Pb4SSe2Te [P2/m, No. 10], neutral Se-on-S antisite defect, pure-element reservoirs, 32-atom supercell by PBEsol -> energy of formation -0.07 eV
Fe2Al [I41/amd] by LDA -> magnetic moment per atom 1.38 Bohr magnetons per atom
TaRhNiCu [I-4m2, No. 119], (100) facet, film thickness 7.6 Å by r2SCAN -> average distance from each atom to its closest neighbor 2.560 Å, film thickness (nucleus to nucleus) 5.863 Å, shortest interatomic distance 2.491 Å
Mg5Y6Bi [Immm, No. 71] by r2SCAN -> lattice parameter along the a axis 5.398 Å, cell length b 7.532 Å, cell parameter along the c axis 16.21 Å
Pb2CdSnTe4 [P4/mmm, No. 123] by r2SCAN -> cell volume per atom 32.7 Å^3/atom
Fe6Ga2B [P-62m] by PET-OMat-S (machine-learned potential) -> cell volume per atom 11.5 Å^3/atom
Ga3AlN4 [I-42m, No. 121], neutral Al-on-Ga antisite defect (site 1 of 2), pure-element reservoirs, 32-atom supercell by LDA (remark: doubtful: it includes the strain energy of another functional's geometry) -> energy of formation -1.83 eV
HgBr2 (mercury(II) bromide) [P-3m1, No. 164] by LDA -> calculated width of the largest electronic gap close to E_F 1.415 eV, calculated E_gap (HOMO-LUMO) 1.415 eV; vs observed: HgBr2 (Cmc21): band gap = 3.5 eV (end member of Hg(BrxI1-x)2)
ScCu9Al2 [C2/m, No. 12], neutral Al vacancy defect, pure-element reservoirs, 36-atom supercell by PET-OMAD-S (machine-learned potential) -> energy of formation 2.05 eV
La2Au7Al3 [P2/m], Si substituting for Al (next to 2 Al and 6 Au), 1 in 6 by HSE06 -> density of electronic states g(E) within roughly 0.4 eV on either side of the Fermi level 0.352 states/eV per atom
BaGa2O4 (barium gallate) [Fd-3m, No. 227] by MACE-MPA-0 (machine-learned potential) -> shear modulus (VRH average) 25.12 GPa, E_Hill 70.50 GPa, C11 134.9 GPa, C12 114.9 GPa, C44 45.69 GPa, highest Γ-point phonon frequency of the simulation cell 650.7 cm⁻¹
WMoIrAg [Pmm2, No. 25], (010) facet, film thickness 11.2 Å by PBEsol -> density of electronic states g(E) within roughly 0.2 eV on either side of the Fermi level 0.870 states/eV per atom
Fe3Si (triiron silicide) [P6_3/mmc, No. 194] by PBEsol -> lattice parameter along the a axis 4.908 Å, cell parameter along the c axis 4.064 Å, calculated density 7.664 g cm⁻³, average distance from each atom to its closest neighbor 2.450 Å, shortest interatomic distance 2.449 Å; vs observed: Fe3Si (Fm-3m): density = 7.191 g/cm³ (single crystal, 293 K)
Y4PdNi [C2/c, No. 15], (001) facet, film thickness 10.2 Å by AM05 -> workfunction 2.21 eV
Sr2ZnPBi [P2_1/m, No. 11] by r2SCAN -> hole effective mass m_h* harmonically averaged over directions 0.122 mₑ
orthorhombic magnesium germanium nitride [Pna2_1, No. 33] by r2SCAN -> calculated band gap 3.33 eV; vs observed: MgGeN2 (Pna21): band gap = 4.28 eV (film, optical transmittance)
MgIrZn [I4mm], (110) surface, 13.3 Å film by r²SCAN+SOC -> calculated band gap 0.00 eV
HfZr2Se2Te4 [Cm, No. 8] by rVV10 -> formation enthalpy -0.97 eV/atom
AuCu I, (101) facet, film thickness 11.1 Å by WC (remark: doubtful: it includes the strain energy of another functional's geometry) -> surface formation energy 1.46 J m-2
LaScAl2 [Fm-3m, No. 225] by PBEsol -> density of electronic states g(E) within roughly 0.4 eV on either side of the Fermi level 0.502 states/eV per atom
Zr6C4NO [C2/m] by PBEsol -> polycrystalline longitudinal sound velocity 8.170 km/s, S-wave velocity of the polycrystalline material 4.955 km/s, Debye temperature derived from elastic moduli 703.5 K
Ti5TaCo6, (010)-oriented film, thickness ≈ 12 Å, indexed as {110} in the underlying cubic cell, Pt substituted for the outermost Co by PBEsol (remark: doubtful) -> average distance from each atom to its closest neighbor 2.555 Å, vertical distance between the top and bottom atoms 11.13 Å, shortest interatomic distance between a substituted site and the remainder of the film 2.572 Å
Sc6Cu5Zn [Cmmm, No. 65] by PBEsol -> formation enthalpy -0.29 eV/atom
InGa3PAs3 [P1, No. 1], (010) facet, film thickness 8.1 Å by optPBE-vdW (remark: doubtful: it includes the strain energy of another functional's geometry) -> surface formation energy 0.62 J m-2
Ir8Pt [I4/mmm, No. 139], (101) facet, film thickness 6.9 Å by HSE06 -> density of electronic states g(E) within roughly 0.2 eV on either side of the Fermi level 0.886 states/eV per atom
BaZn2Al [R-3m, No. 166], (11-20) facet, film thickness 8.8 Å by r²SCAN+SOC -> workfunction 3.19 eV
MgSc2Br6 [C2/m, No. 12] by rVV10 -> calculated band gap 0.00 eV
Y4Ag2ZnAl [R-3m], (10-10) surface, 4.4 Å film by BEEF-vdW -> density of electronic states g(E) within roughly 0.2 eV on either side of the Fermi level 1.126 states/eV per atom
La2Rh2Pd [P4/mbm, No. 127] by MS-B86bl -> calculated band gap 0.00 eV
Al4GaSb3Se3 [Pmm2, No. 25] by r2SCAN -> formation enthalpy -0.55 eV/atom
Pb4CdSeSTe3 [Cm, No. 8] by r2SCAN -> calculated density 7.734 g cm⁻³, average distance from each atom to its closest neighbor 3.008 Å, lattice parameter along the a axis 14.73 Å, cell length b 4.432 Å, cell parameter along the c axis 10.88 Å, interaxial angle β in the conventional cell 119.8 °
Ti5Se4 [I4/m, No. 87], (101) facet, film thickness 12.9 Å by MS-PBEl (remark: doubtful: it includes the strain energy of another functional's geometry) -> surface formation energy 1.33 J m-2